PET-OMAD-S+D3(BJ) (machine-learned potential) run on monoclinic Sr2GaP2O8F2 (space group P21/c, No. 14), -0.75% biaxial strain parallel to (001) finished: volume = 12.4 Å³/atom
MACE-MPA-0+D3(BJ) (machine-learned potential) run on cubic xenon (space group Fm-3m, No. 225) finished: volume = 66.7 Å³/atom
PET-OMat-S (machine-learned potential) run on CoAu4Cu3 (space group Pmmm) finished: volume = 14.8 Å³/atom
MACE-MPA-0 (machine-learned potential) run on trigonal ordered In0.625Ga0.25Sc0.125N (space group P3m1, No. 156) finished: volume = 14.8 Å³/atom
LDA run on trigonal Fe2Rh3Ge (space group P-3m1, No. 164) finished: volume = 12.8 Å³/atom
r²SCAN+D3(BJ) run on triclinic C5H9NO6S (space group P-1, No. 2), -1.5% strain applied along the [001] axis finished: volume = 9.4 Å³/atom [experiment: unstrained C5H9NO6S (P-1): volume 10.08 Å³/atom (295 K, diffraction)]
PET-OMat-S (machine-learned potential) run on hexagonal LaGdNi4Ga2 (space group P-6m2, No. 187), external pressure of 4 GPa finished: volume = 16.8 Å³/atom
r²SCAN run on chalcopyrite copper indium sulfide (space group I-42d, No. 122) finished: volume = 21.2 Å³/atom [experiment: volume 21.04 Å³/atom (diffraction)]
GGA-PBEsol run on monoclinic ordered Hg0.2Mg0.8Se0.2Te0.8 (space group Cm, No. 8), external pressure of 4.5 GPa finished: volume = 29.1 Å³/atom
r²SCAN run on cubic lithium superoxide (space group Fm-3m, No. 225) finished: volume = 7.9 Å³/atom [experiment: volume 8.59 Å³/atom (diffraction)]
BEEF-vdW run on orthorhombic Pd3Te2 (space group Cmcm, No. 63) finished: volume = 20.7 Å³/atom
r²SCAN+D3(BJ)-ATM run on Al3Mo2Cu (space group P4/mmm), -1% biaxial strain in the (001) plane finished: volume = 14.5 Å³/atom
SevenNet-0 (machine-learned potential) run on monoclinic Co2Ag2Ir3 (space group Cm, No. 8), +1.6% biaxial strain parallel to (001) (remark: doubtful: it relaxed to a cell whose proportions differ from the given one's by over 8%) finished: volume = 14.7 Å³/atom
rVV10 run on Sn4Ta4TeSe3 (space group I4mm), -2% biaxial strain in the (001) plane finished: volume = 23.6 Å³/atom
BEEF-vdW run on tetragonal ZrPt8 (space group I4/mmm, No. 139) finished: volume = 16.3 Å³/atom
GGA-PBEsol run on tetragonal NbCrIr6 (space group P4/mmm, No. 123) finished: volume = 14.1 Å³/atom
HSE06+D3 run on trigonal In4Ga2Te3Se3 (space group P3m1, No. 156), +1.2% biaxial strain parallel to (0001) finished: volume = 31.9 Å³/atom
SCAN+rVV10 run on cubic Zr4Ir3RhPt4Zn4 (space group P-43m, No. 215) finished: volume = 15.6 Å³/atom
SevenNet-l3i5 (machine-learned potential) run on tetragonal AuAlTeSe (space group P4mm, No. 99) finished: volume = 23.3 Å³/atom
r²SCAN run on monoclinic PdCo6 (space group C2/m, No. 12) finished: volume = 11.5 Å³/atom
r²SCAN run on TiRu5Al4 (space group P4/mmm) finished: volume = 13.5 Å³/atom
LDA run on Pd3Zn (space group Fm-3m) finished: volume = 13.9 Å³/atom
rVV10 run on triclinic C6H16O14 (space group P-1, No. 2), -0.5% biaxial strain parallel to (001) finished: volume = 7.3 Å³/atom [experiment: unstrained C6H16O14 (P-1): volume 7.50 Å³/atom (295 K, diffraction)]
r²SCAN+SOC run on monoclinic LiLu2NbO6 (space group P21/c, No. 14) finished: volume = 11.6 Å³/atom
EAM (force field) run on tetragonal FeCu2Al4 (space group I4/mmm, No. 139) finished: volume = 15.4 Å³/atom
LDA run on TiNi3 (space group Pmmn) finished: volume = 11.0 Å³/atom [experiment: TiNi3 (P63/mmc): volume 11.67 Å³/atom (diffraction)]
GGA-PBEsol run on monoclinic KAlS2 (space group C2, No. 5) finished: volume = 29.7 Å³/atom
r²SCAN+rVV10 run on La2Pt8NiPd (space group P-6m2) finished: volume = 18.0 Å³/atom
r²SCAN+rVV10 run on hexagonal SrPtO3 (space group P63/mmc, No. 194) finished: volume = 13.8 Å³/atom
HSE run on rhombohedral Pb2Zn5S4Se3 (space group R3m, No. 160) finished: volume = 24.8 Å³/atom
r²SCAN run on tetragonal Ta2In (space group I4/mmm, No. 139) finished: volume = 19.1 Å³/atom
HSE03 run on tetragonal MoCo4Al5 (space group P4/mmm, No. 123) finished: volume = 11.9 Å³/atom